First-principles data

SevenNet-0 (machine-learned potential) run on Hg3Li (No. 194) finished: volume = 23.0 Å³ per atom
GFN1-xTB (tight binding) run on Ge5Si2C (No. 156), neutral Ge vacancy (site 3 of 5), 32 atoms per supercell finished: density of states within about 0.4 eV of the Fermi energy = 0.267 states/eV per atom
r2SCAN run on AlAs, Sn replacing As, 1/16 substitution finished: unit cell dimension a = 5.712 angstrom, doped-site bond distance d_avg, averaged over the 4 nearest neighbours = 2.605 angstrom, per-atom volume change ΔV/V0 = 1.846 %
PBE+D3(BJ) run on WS2 (No. 194), ultrathin sheet, 1 monolayer finished: CBM depth below vacuum = 3.76 eV [lab value: WS2 (R3m): electron affinity 3.62 eV (film, 1 layer, inverse photoemission with UPS)]
PBEsol run on Sc4HfZrO10 (No. 6), neutral native Hf interstitial, 32 atoms per supercell finished: total magnetization of the cell = 1.915 Bohr magnetons, largest atomic spin magnetic moment = 0.265 Bohr magnetons
HSEsol run on BiSbTe3, ultrathin sheet finished: CBM depth below vacuum = 4.49 eV
PBEsol run on Ta3Zr2NbN3 (Cm) finished: ΔHf = -1.21 eV/atom
GFN1-xTB (tight binding) run on Ge finished: density of states within about 0.4 eV of the Fermi energy = 0.060 states/eV per atom, shear modulus (VRH average) = 32.76 GPa, Young's modulus (Voigt–Reuss–Hill average) = 84.92 GPa, C11 = 103.9 GPa, C12 = 52.24 GPa, C44 = 38.39 GPa [lab value: shear modulus 56.4 GPa (treated as isotropic solid), Young's modulus 137.1 GPa (diamond, single crystal, in the (111) plane), C11 126 GPa (diamond, 300 K), C12 48.3 GPa (single crystal, 298 K), C44 67 GPa (single crystal, 293 K, ultrasonic)]